Simulation summary

Compound & Symmetry & Case & measured & Method & Remark & Volume [Å³/atom] \\
\hline
SrCa$_2$NSb & P4/mmm & - & - & PBEsol & - & 24 \\
LiVF$_6$ & C2/m & under uniaxial strain of +2.4% in the [001] direction & - & PBEsol & doubtful: two programs disagree under PBEsol & 14 \\
InAl$_2$N$_3$ & Imm2 & (001) biaxial strain, ε = +3.6% & - & r2SCAN & - & 12 \\
Y$_5$C & C2/m & - & - & PBEsol & - & 27 \\
MgCd3O4 & P-43m & -0.75% uniaxial strain along [110] & - & PBEsol & - & 15 \\
SnGeC & P3m1 & - & - & r2SCAN & - & 19 \\
antimony sulfobromide (SbSBr) & C2/m & - & SbSBr (Pnma): volume = 26.18 Å³/atom (diffraction) & rVV10 & - & 28 \\
RbInI$_2$ & C2/c & - & - & PBEsol & - & 44 \\
BaCu2SiS3Se & P1 & - & - & PET-MAD-S 1.6 (machine-learned potential) & - & 23 \\
TiIr$_4$Al$_3$ & I4/mmm & - & - & PET-OMat-S (machine-learned potential) & - & 14 \\
SrBeSbH & P3m1 & under uniaxial strain of +1.5% in the [0001] direction & - & SOGGA11 & - & 21 \\
Cs$_2$KCo$_3$Se$_6$ & C2/m & - & - & PBEsol & - & 22 \\
MoPd$_4$ & R$\bar{3}$m & (0001) biaxial strain, ε = +1.5% & - & TM & - & 15 \\
Sn$_5$S$_2$Se$_3$ & I4/mmm & - & - & HSE06 & - & 26 \\
SiSSe & Ima2 & - & - & HSE06+D3 & - & 28 \\
LuSF & P4/nmm & - & LuSF (R-3m): volume = 18.72 Å³/atom (diffraction) & PBEsol & - & 15 \\
Mg$_4$RhAg & P4/mmm & under 1.5 GPa pressure & - & PBEsol & - & 17 \\
Sr$_2$Sc & I4/mmm & - & - & LDA & - & 36 \\
Ru3RhSn8 & P422 & +2% biaxial strain in the (100) plane & - & HSE06 & - & 20 \\
Ni$_2$Ga$_2$Al & P$\bar{3}$m1 & (0001) biaxial strain, ε = -1% & - & optB86b-vdW & - & 13 \\
Mg$_5$InZn & P4/mmm & - & - & SCAN+rVV10 & - & 22 \\
Cs$_2$H$_2$FCl$_3$ & Fmm2 & - & - & HSE06 & - & 29 \\
YTa$_2$Ru$_3$ & P4/mmm & - & - & r2SCAN & - & 17 \\
TlCdBiCl6 & P312 & - & - & r2SCAN & - & 32 \\